Task: estimate the r²SCAN result for galena (lead(II) sulfide).
Answer: melting point 1321 K
Experimentally, it has a melting point of 1114 °C (cubic, approximate).

Q: What does r²SCAN give for CsCl-type rhodium aluminide?
A: The melting point is 2656 K, the ν_VRH is 0.288, the longitudinal acoustic velocity (polycrystalline average) is 6.621 km/s, the v_t (polycrystal) is 3.609 km/s and the Debye temperature (elastic) is 507.2 K.
In experiments on it, the melting point is 2333 K (phase-diagram study by thermal analysis).

Task: estimate the PBEsol result for chalcopyrite cadmium tin arsenide.
Answer: melting point 611.9 K
When it is measured, the melting point is 880 K.

Task: estimate the r²SCAN result for zinc blende mercuric selenide.
Answer: melting point 922.4 K
When it is measured, the melting point is 1070 K (sphalerite).